Calculated properties

Ge₃Si₅ (Amm2, orthorhombic), +2% (100) biaxial strain, out-of-plane dimension fixed; GGA-PBE (remark: doubtful: the gap is so narrow that the bands may be inverted); orientationally averaged effective hole mass (harmonic average): 0.132 m0
GeFe₂O₄ (Fd-3m, cubic), P = 12 GPa; HSE06; largest single-site spin moment (m_max): 3.455 Bohr magnetons [expt.: GeFe2O4 (Fd-3m): ordered moment = 3 μB (for Fe, give or take 0.1, in a non-coplanar order with six propagation vectors, by neutron diffraction, on a single crystal)]
marcasite FeS2 (Pnnm), +0.8% uniaxial strain along [001]; GGA-PBE; lowest optical phonon frequency at Γ (imaginary shown as negative): 215.8 cm⁻¹
Cd5Zn5S2Te8 (Cm); Stillinger-Weber (force field); polycrystalline shear modulus in the Voigt-Reuss-Hill approximation: 22.79 GPa; Hill Young's modulus EH: 59.73 GPa; Poisson's ratio from the Hill-averaged bulk and shear moduli: 0.310; longitudinal sound speed in the polycrystalline material: 3.837 km/s; polycrystalline shear wave velocity: 2.012 km/s; Debye characteristic temperature from elastic data: 217.8 K
Ta₂Nb₂C₂TeS (Pmm2, orthorhombic); GGA-PBEsol; electronic DOS in a window of about ±0.2 eV centered on the Fermi energy: 0.382 states/eV per atom
RuCoNiSi₆ (P3m1, trigonal); GGA-PBE; cell length a: 3.839 angstrom; unit-cell edge length c: 9.693 angstrom; ρ: 5.198 g/cm3; average distance from each atom to its closest neighbor: 2.333 angstrom; minimum distance from Ru to its nearest neighbors: 2.404 angstrom; longest center-to-vertex distance in the Ru coordination polyhedron: 2.526 angstrom
Hg₂ZnTe₃ (Imm2, orthorhombic), under biaxial strain of +1.5% in the (010) plane; Stillinger-Weber (force field) (remark: without LO-TO splitting); maximum zone-center phonon frequency (no LO-TO splitting): 255 cm⁻¹
TaCu₂Al (P4mm, tetragonal); LDA; electronic DOS in a window of about ±0.2 eV centered on the Fermi energy: 0.372 states/eV per atom; Fermi-surface average of vF: 5.695 10⁵ m/s